With PBEsol, we obtain for In3Ga3SbAs5 (Pmm2) a bulk modulus B of 58 GPa.

With MACE-MPA-0 (machine-learned potential), we obtain for InNbCu4 (F-43m) a formation enthalpy of 0.09 eV atom⁻¹.

Calculations on KMgN3O6 (R3) with HSE06 yield a calculated Eg^dir of 4.599 eV.

Calculations on La2Te2S (R-3m) with rVV10 yield an average volume per atom of 35.8 Å3/atom.

With r2SCANh, we obtain for Na2InLaIBr5 (P1) a calculated Eg^dir of 4.079 eV.

With r2SCAN, we obtain for rutile SnO2 (P42/mnm) (+0.75% biaxial strain in the (100) plane) (remark: without LO-TO splitting) a maximum zone-center phonon frequency (no LO-TO splitting) of 759 cm⁻¹. Experiment gives unstrained SnO2 (rutile (cassiterite), P42/mnm) a highest zone-centre phonon of 773 cm⁻¹ (Raman).

Calculations on MgNbI4 (R-3m) with r2SCAN+D3(BJ) yield a lowest Γ-point phonon frequency excluding acoustic modes (imaginary reported as negative) of 18.00 cm⁻¹.

With PBEsol, we obtain for HfPS (P4/nmm) (remark: doubtful) a ρλ along the c-axis of 57.83 10⁻¹⁶ Ω m².

Calculations on RuZn2 (P4/mmm) with HSE06 (remark: without LO-TO splitting) yield a maximum zone-center phonon frequency (no LO-TO splitting) of 268 cm⁻¹.

Calculations on wurtzite boron phosphide (+2% uniaxial strain along [11-20]) with PET-OMat-S+D3(BJ) (machine-learned potential) yield an average volume per atom of 11.6 Å3/atom. Experimentally, unstrained BP (F-43m) has a volume of 11.68 Å³/atom (diffraction).

With PBEsol, we obtain for Pb2Sb2O4BrCl (Amm2) (-0.8% uniaxial strain along [001]) an E_strained − E_unstrained of 0.170 meV atom⁻¹ and a uniaxial stress (tension positive) of -0.360 GPa.

With PET-MAD-S 1.6 (machine-learned potential), we obtain for Cu2Al2S3Te (C2) (+2.25% biaxial strain in the (100) plane) an E_strained − E_unstrained of 4.941 meV atom⁻¹ and a mean in-plane normal stress in the tension-positive convention of 1.704 GPa.